Simulation summary

[r²SCAN] trigonal In4Ga3AlN8 in P3m1, substitutional Sn on the In site (site 2 of 4), 1 of 12 replaced: a = 3.352 angstrom, cell length c = 22.04 angstrom, mean distance between the dopant and its 4 nearest neighbours = 2.074 angstrom, relative change in volume per atom = 0.300 %
[PET-OMat-S (machine-learned potential)] orthorhombic VO2 (vanadium dioxide) in Pnma, (001) surface, 4.2 Å slab: surface formation energy = 0.78 J/m2
[PBE+D3(BJ)] monoclinic Mo2S2SeTe in Cm: reciprocal of the direction-averaged inverse hole effective mass = 0.843 mₑ
[GGA-PBEsol] monoclinic TiNbCu2 in P2/m, (001) surface, 8.8 Å slab: average nearest-neighbor distance = 2.636 angstrom, film thickness measured between the outermost atomic centers = 6.589 angstrom, shortest nearest-neighbor distance = 2.616 angstrom
[GGA-PBE] PdNiGe2 in Pmc21 (remark: doubtful: it includes the strain energy of another functional's geometry): formation energy = -0.32 eV/atom
[LDA] monoclinic HfTaS2Te2 in P2/m (remark: doubtful: it includes the strain energy of another functional's geometry): formation energy = -1.00 eV/atom
[WC] monoclinic Sr2AlIn3S8 in Pm (remark: doubtful: it includes the strain energy of another functional's geometry): enthalpy of mixing ΔH_mix from the Cccm end members SrIn2S4 and SrAl2S4 = 6.877 meV per atom
[PET-OMAD-S (machine-learned potential)] trigonal Ca3Ag3P2Bi in P3, substitutional Se on the P site (next to 3 Ag and 6 Ca), 1 of 6 replaced: substitution energy = -0.59 eV
[LDA] Janus PtSSe in P3m1 (remark: doubtful): near-Fermi-level density of states (DOS, window half-width ≈ 0.2 eV) = 0.178 states/eV per atom
[GGA-PBE] trigonal Ga2PAs in P3m1, (11-20) surface, 3.9 Å slab: computed smallest direct gap = 1.905 eV [measured: GaP0.5As0.5 (alloy, F-43m): smallest direct gap 2.04 eV (polycrystal, 1e+17 carriers per cm³, 300 K, electroreflectance)]
[PBE+D3(BJ)] monoclinic AgF2 (silver(II) fluoride) in P21/c, two-dimensional structure, 2 ML: vacuum work function = 7.13 eV
[LDA] tetragonal CdPb3O4 in P4mm: computed smallest direct gap = 1.526 eV
[GGA-PBEsol] FeCoNi in P3m1, (11-20) surface, 4.9 Å film: near-Fermi-level density of states (DOS, window half-width ≈ 0.2 eV) = 1.248 states/eV per atom, spin polarisation in the vicinity of the Fermi level = -69.75 %, largest local magnetic moment (spin contribution) = 2.890 μB
[LDA] CoNiCdGe in P4mm, (110) surface, 8.0 Å film: near-Fermi-level density of states (DOS, window half-width ≈ 0.2 eV) = 0.674 states/eV per atom
[HSE] monoclinic SnSi2O6 in C2: computed width of the largest electronic gap close to EF = 5.067 eV, computed HOMO-LUMO gap = 5.067 eV
[LDA] beta-TaNO in P21/c, (001) surface, 10.1 Å slab: E_vac − E_VBM = 7.19 eV
[GGA-PBEsol] monoclinic MgCdZn2Se4 in Pm (remark: doubtful: it includes the strain energy of another functional's geometry): enthalpy of mixing ΔH_mix from the P3m1 end members CdZnSe2 and MgZnSe2 = -0.355 meV per atom
[GGA-PBE] HfZrCN in P4/mmm, (110) surface, 4.6 Å film: surface formation energy = 1.60 J/m2
[GGA-PBE] orthorhombic MoP2 (molybdenum diphosphide) in Cmc21, (010) surface, 11.1 Å slab: computed energy gap = 0.00 eV [measured: bulk MoP2 (orthorhombic Cmc21): band gap 0 eV (metallic, no gap)]
[PET-OMat-S (machine-learned potential)] orthorhombic PdTa2Se5 in Cmcm (remark: doubtful: it includes the strain energy of another functional's geometry): formation energy = -0.68 eV/atom
[r²SCAN] hexagonal CsRbNi2Cl6 in P-6m2: largest local magnetic moment (spin contribution) = 1.599 μB, enthalpy of mixing ΔH_mix from the P63/mmc end members CsNiCl3 and RbNiCl3 = 2.431 meV per atom
[GGA-PBE] tetragonal ZrV2H4 in I41/a: crystallographic density Dx = 5.580 g/cm3, average nearest-neighbor distance = 1.836 angstrom, a = 5.454 angstrom, cell length c = 7.889 angstrom, average bond length from Zr to its 8 closest atoms = 2.063 angstrom
[LDA] tetragonal AlBN2 in P-4m2, neutral Al vacancy defect, (001) biaxial strain ε = -1.2%, 64-atom cell, relative to the pure elements: ΔEf = 6.84 eV
[GGA-PBEsol] trigonal Ag2CuIn in P3m1: mean atomic volume = 16.9 A^3/atom
[r²SCAN] BeZnCdTe3 in Cc: mean atomic volume = 28.4 A^3/atom
[optB88-vdW] rhombohedral SnP2S6 in R3 (remark: doubtful: it includes the strain energy of another functional's geometry): formation energy = -0.42 eV/atom
[r²SCAN] hexagonal CaFCl in P63/mmc, (11-20) surface, 7.9 Å slab: average nearest-neighbor distance = 2.412 angstrom, film thickness measured between the outermost atomic centers = 6.236 angstrom, shortest nearest-neighbor distance = 2.120 angstrom
[LDA] InAl2Sb3 in I-4m2, neutral H interstitial, 30-atom cell, from the pure elements (remark: doubtful: it includes the strain energy of another functional's geometry): ΔEf = 1.13 eV
[MACE-MPA-0 (machine-learned potential)] orthorhombic Ni2CuAl3 in Cmmm, (010) surface, 18.4 Å slab: surface formation energy = 1.46 J/m2
[GGA-PBEsol] cubic Ba2ZrTiO6 in Fm-3m, substitutional F on the O site, 1 of 24 replaced (remark: doubtful): substitution energy = -0.17 eV
[HSE] alpha-rubidium tetrafluoroaluminate in P4/mbm: computed energy gap = 9.10 eV
[r2SCAN+SOC] Ta3Nb4VN8 in Cm (remark: doubtful: it includes the strain energy of another functional's geometry): formation energy = -1.31 eV/atom